Mg4Pd3Sb4 [P-43m] | r²SCAN | shear modulus: 31 GPa | Young's modulus: 81 GPa
Li8PbCd4Sn3Te16 [P-4m2] | r2SCAN+rVV10 | bulk modulus K: 29 GPa
Ta5SeS2 [P4/nmm] | r2SCAN+D4 | E_form: -0.67 eV atom⁻¹
rhombohedral praseodymium aluminate | r²SCAN | mass per unit volume: 6.69 g/cm3 | ΔE vs. competing phases: -98 meV/atom
NbBO4 [I41/amd] | r2SCANh | volume: 8.8 Å3/atom; vs experiment: volume = 8.81 Å³/atom (diffraction)
cubic boron nitride | r²SCAN | mass per unit volume: 3.50 g/cm3 | ΔE vs. competing phases: 59 meV/atom | cohesive energy E_c: 6.81 eV atom⁻¹; vs experiment: density = 3.48 g/cm³ (cubic, theoretical full density), cohesive energy = 309 kcal/mol (cubic, four-coordinate structure)
cadmium metagermanate ilmenite, (0001) surface | r²SCAN | ionisation energy: 5.81 eV
Pt3Te [I4/mmm] | r2SCAN+D4 | shear modulus: 41 GPa | Young's modulus: 103 GPa
La3AlO [Pm-3m] | r²SCAN | E_form: -1.46 eV atom⁻¹
Cu2BeSnTe4 [I-4] | HSE06+D3 | calculated band gap: 0.91 eV
Cu28SiO4 [P-43m] | r²SCAN | shear modulus: 46 GPa | Young's modulus: 124 GPa
LiPO3NH3 [R3] | r²SCAN | E_form: -1.54 eV atom⁻¹
YReB4 [Pbam] | r²SCAN | magnetic moment: 0.00 μ_B/atom
WNiP2 [P63/mmc] | r²SCAN | magnetic moment: 0.00 μ_B/atom
HfSnCl2F4 [Cm] | optB86b-vdW | volume: 19.4 Å3/atom
K7LiPb8O12 [R3] | r²SCAN | volume: 20.7 Å3/atom